First-principles data

GGA-PBEsol run on zinc-blende gallium(III) phosphide(110) surface (space group F-43m), 21.1 Å film finished: E_vac − E_VBM = 5.28 eV; vs measured: ionisation energy 6.01 eV ((110) face)